- monoclinic Cu2CdSiSeS3 [Cm]: r2SCAN+rVV10 formation energy -0.59 eV per atom
- rhombohedral NiSn(BO3)2 [R-3]: r2SCAN+U bulk modulus B_0 176 GPa
- orthorhombic RaTiO3 [Amm2]: r2SCAN average volume per atom 14.0 A^3/atom
- monoclinic pentavanadium octasulfide (V5S8) [C2/m], (0 1 0) surface plane: r2SCAN+rVV10 surface formation energy 0.88 J m-2
- orthorhombic Hg5Pb (1 3 0) surface [Pmmn]: PBEsol surface formation energy 0.30 J m-2
- tetragonal Cd2OSe [I-42d]: r2SCAN modulus of rigidity (G) 15 GPa, modulus of elasticity 43 GPa
- hexagonal SrTa2N3 [P63/mcm]: r2SCAN average volume per atom 12.1 A^3/atom
- orthorhombic SrSc2Te4 [Pnma]: HSE06 calculated energy gap 1.08 eV
- orthorhombic Pd4InGe [Pmc21]: r2SCAN bulk modulus B_0 144 GPa
- Cu2GeTe2S [Cc]: r2SCAN+rVV10 mass density 5.76 g cm⁻³, E_compound − E_competing phases 69 meV/atom, atomization energy per atom 3.55 eV per atom, total density of states (TDOS) at E_F 0.09 per eV per atom
- orthorhombic Th2Se5 [Pbcn]: r2SCANh magnetic moment 0.00 μB/atom
- tetragonal CrNi9Al2 [P4/mmm]: r2SCAN calculated energy gap 0.00 eV
- zircon gadolinium vanadate, temperature: 300, grain: 20: HSE06 (remark: without scattering by spins) lattice thermal conductivity (LTC) along the highest-LTC direction, HSE06-BTE, 300 K 8.89 W m⁻¹ K⁻¹, orientation-averaged phonon thermal conductivity at 300 K excluding phonon-isotope scattering (BTE with the HSE06 hybrid functional) 7.73 W m⁻¹ K⁻¹, a-axis lattice thermal conductivity at 300 K (BTE, HSE06) 7.10 W m⁻¹ K⁻¹, κ_L along b at 300 K (BTE, HSE06) 7.10 W m⁻¹ K⁻¹, c-axis lattice thermal conductivity at 300 K from the Boltzmann transport equation with HSE06 8.89 W m⁻¹ K⁻¹; vs expt.: thermal conductivity = 8.5 W/(m K) (in the basal plane, 295 K, quasi-one-dimensional flash method), thermal conductivity = 9.5 W/(m K) (single crystal, along c, undoped, approximate literature average)
- ZnAl2GeN4 [I-42m]: r2SCAN, on the structure from HSE06 r2SCAN electronic dielectric constant ε_∞ 4.85
- rhombohedral Mg3MoO6 [R-3]: HSE06 calculated E_g (direct) 3.94 eV
- trigonal HgBi2 [P-3m1]: r2SCAN+rVV10 mass density 10.64 g cm⁻³, atomization energy per atom 1.86 eV per atom, total density of states (TDOS) at E_F 0.28 per eV per atom